compound & symmetry & system & theory & remark & result & measured \\
\hline
InGa₃Te₄ & P3m1, trigonal & - & PET-OMat-S+D3(BJ) (machine-learned potential) & - & average volume per atom 31.1 A^3/atom & - \\
Li₂Mn₃TaO₈ & R-3m, rhombohedral & - & PBE+U & - & formation energy from the elements -2.40 eV per atom & - \\
RbK₇Mn₂O₆ & C2/m, monoclinic & - & r2SCAN meta-GGA & - & maximum spin magnetic moment on a single atom 4.240 μB & - \\
hcp Ta & P63/mmc & - & PET-OMat-S (machine-learned potential) & - & average volume per atom 18.8 A^3/atom & Ta (P-421m): volume = 18.44 Å³/atom (295 K, diffraction) \\
YScN₂ & P4/mmm, tetragonal & - & r2SCAN meta-GGA & - & calculated lowest direct band-gap energy E_dir 0.439 eV & - \\
Os₄CdB₄Pb & Cmmm, orthorhombic & lattice fixed to that of Fe₄CdB₄Pb & DFT (PBE) & - & average nearest-neighbor distance 2.155 angstrom; Os-site bond length averaged over the 6 nearest neighbours 2.241 angstrom & - \\
WO₃ & Cmcm, orthorhombic & uniaxial [100] strain of -1% & DFT (PBE) & without LO-TO splitting & highest phonon wavenumber at q = 0 (without LO–TO splitting) 966 cm^-1 & - \\
SnC & P3m1, trigonal & - & DFT (PBEsol) & - & average volume per atom 15.9 A^3/atom & - \\
In₃GaTe₄ & P3m1, trigonal & - & PBE+D3(BJ) & - & formation energy from the elements -0.26 eV per atom & - \\
Pb3S2Se & P-3m1 & - & DFT (PBE) & - & lowest ω_opt(Γ) (< 0 if imaginary) 33.90 cm^-1 & - \\
InGaAsSb & Pmn2₁, orthorhombic & - & DFT (PBEsol) & - & average volume per atom 28.2 A^3/atom & - \\
Cu₆AlBi & Pmm2, orthorhombic & - & r2SCAN meta-GGA & - & density of electronic states g(E) within roughly 0.2 eV on either side of the Fermi level 0.272 states/eV per atom & - \\